{"formula": "FeLuO3 orthoferrite", "xc": "LAK", "cell volume per atom [A^3/atom]": 11.2, "measured": "volume = 10.94 Å³/atom (diffraction)"}
{"formula": "CuDy2BaO5", "sg": "Pnma, no. 62", "xc": "r2SCANh", "ΔHf [eV/atom]": -3.04}